DFT results

With LDA, we obtain for ZrHfN2 [P4/mmm] a Debye temperature (elastic) of 588.9 K. Calculations on LaSc2S4Cl [P4/mmm] with r2SCAN yield a Debye temperature (elastic) of 272.4 K. Calculations on Sn2GeSi5 [Cm] with GFN1-xTB (tight binding) yield a Debye temperature (elastic) of 322.3 K. With PET-MAD-S 1.6 (machine-learned potential), we obtain for CuGaTe2 [R3m] a Debye temperature (elastic) of 217.3 K. When CuGaTe2 (chalcopyrite, I-42d) is measured, the Debye temperature is 183 K. With PET-OMAD-S (machine-learned potential), we obtain for ordered In0.5Ga0.5P0.75Sb0.25 [Cmm2, orthorhombic] a Debye temperature (elastic) of 283.9 K. Calculations on Heusler ScPd2In [Fm-3m] with PBE yield a Debye temperature (elastic) of 269.8 K. Calculations on Al5P2As3 [Imm2] with PET-MAD-S 1.6 (machine-learned potential) yield a Debye temperature (elastic) of 432.8 K. Calculations on AlB2-type YB2 with r2SCAN yield a Debye temperature (elastic) of 794.4 K. With LDA, we obtain for Sn3Si2C [I-4m2, tetragonal] a Debye temperature (elastic) of 332.8 K. With r2SCAN+rVV10, we obtain for CaAl2HfO6 [P4/mmm] a Debye temperature (elastic) of 757.4 K. Calculations on ordered K0.5Rb0.5H [P4/mmm, tetragonal] with vdW-DF-C09 yield a Debye temperature (elastic) of 263.0 K. Calculations on Ga5Al2NAs6 [Cm, monoclinic] with GFN1-xTB (tight binding) (remark: doubtful) yield a Debye temperature (elastic) of 277.1 K. With PBE, we obtain for InGaAl2Sb4 [P-4m2] a Debye temperature (elastic) of 245.1 K. With LDA, we obtain for wurtzite GaN a Debye temperature (elastic) of 622.4 K. Measurements on GaN (P63mc) find a Debye temperature of 600 K (298 K). Calculations on Pt2LaZn [P4/mmm, tetragonal] with PBE yield a Debye temperature (elastic) of 174.5 K. Calculations on GaAlPSb [Pmm2] with PET-OMat-S (machine-learned potential) yield a Debye temperature (elastic) of 331.8 K. Calculations on Mg4HgTe5 [Imm2] with LDA (remark: doubtful: the cell isn't fully relaxed) yield a Debye temperature (elastic) of 174.1 K. Calculations on Ga5PAs4 [Cm] with GFN1-xTB (tight binding) yield a Debye temperature (elastic) of 291.0 K. Calculations on ZrTiCo2Bi2 [P-4m2] with PBEsol yield a Debye temperature (elastic) of 312.1 K. Calculations on hcp Al [P63/mmc, hexagonal] with PBE yield a Debye temperature (elastic) of 377.6 K. In the lab, Al (Fm-3m) shows a Debye temperature of 395 K (from electrical resistivity). Calculations on ordered Zn0.75Cd0.25S0.75Se0.25 [Amm2, orthorhombic] with LDA yield a Debye temperature (elastic) of 296.8 K. Calculations on RhCoAl2 [P4/mmm, tetragonal] with PBE yield a Debye temperature (elastic) of 525.8 K. With MACE-MPA-0 (machine-learned potential), we obtain for Ga2AlPAs2 [Pm, monoclinic] a Debye temperature (elastic) of 352.3 K. Calculations on fcc Ni with AM05 yield a Debye temperature (elastic) of 532.9 K. In the lab, Ni (Fm-3m) shows a Debye temperature of 450 K (face-centered cubic, calorimetric, low-temperature specific heat).